DFT results

cubic TaKO3 in #221 by HSE06+BSE => spectral reflectance at 589 nm 17.40 %, index of refraction at 589 nm 2.432 [measured: refractive index = 2.152 (single crystal, refractive index at 1539 nm)]
orthorhombic NiCoRh2Mo4 in #25, 1/1 SL by rSCAN => spectral reflectance at 589 nm 62.74 %, index of refraction at 589 nm 4.654, extinction coefficient k at 589 nm 4.242, index of refraction at 193 nm 1.019, extinction coefficient k at 193 nm 2.754
Sr4CdInSi2 in Pmm2, 2 + 2 superlattice by DFT-PBEsol => spectral reflectance at 589 nm 43.53 %, index of refraction at 589 nm 2.823, extinction coefficient k at 589 nm 2.320, index of refraction at 193 nm 0.962, extinction coefficient k at 193 nm 1.624
orthorhombic Cu2HgSbSe2S2 in #42, 1/1 SL by MN12-L => spectral reflectance at 589 nm 33.60 %, index of refraction at 589 nm 3.165, extinction coefficient k at 589 nm 1.312, index of refraction at 193 nm 1.832, extinction coefficient k at 193 nm 1.780
orthorhombic Co2Fe4SiGe in #31, 2/2 SL by DFT-PBEsol => spectral reflectance at 589 nm 62.91 %, index of refraction at 589 nm 3.114, extinction coefficient k at 589 nm 4.081, index of refraction at 193 nm 1.950, extinction coefficient k at 193 nm 1.924
hexagonal Nb2SiB in #194 by SCAN => spectral reflectance at 589 nm 49.11 %, index of refraction at 589 nm 3.976, extinction coefficient k at 589 nm 2.547, index of refraction at 193 nm 1.907, extinction coefficient k at 193 nm 2.463
orthorhombic Ag4CaBa in #47, 1/1 SL by v2-sregTM => spectral reflectance at 589 nm 65.17 %, index of refraction at 589 nm 1.387, extinction coefficient k at 589 nm 3.199, index of refraction at 193 nm 0.967, extinction coefficient k at 193 nm 1.292
tetragonal Bi2Cd2SrBaH2 in #99, 1/1 SL by DFT-PBEsol => spectral reflectance at 589 nm 47.39 %, index of refraction at 589 nm 4.628, index of refraction at 193 nm 0.814, extinction coefficient k at 193 nm 1.655
Ta6AlGa in Amm2, 1 + 1 superlattice by SCAN+rVV10 => spectral reflectance at 589 nm 56.44 %, index of refraction at 589 nm 3.590, extinction coefficient k at 589 nm 3.449, index of refraction at 193 nm 1.700, extinction coefficient k at 193 nm 2.451
rhombohedral Ti2CdC in #166 by DFT-PBEsol => spectral reflectance at 589 nm 47.19 %, index of refraction at 589 nm 2.688, extinction coefficient k at 589 nm 2.599, index of refraction at 193 nm 1.051, extinction coefficient k at 193 nm 2.334
hexagonal Cr2CN in #187, 1/1 SL by r2SCAN-L => spectral reflectance at 589 nm 63.82 %, index of refraction at 589 nm 3.616, extinction coefficient k at 589 nm 4.321, index of refraction at 193 nm 2.057, extinction coefficient k at 193 nm 2.727
TiW in Pm-3m by DFT-PBEsol => spectral reflectance at 589 nm 49.13 %, extinction coefficient k at 589 nm 2.755, index of refraction at 193 nm 0.904, extinction coefficient k at 193 nm 2.762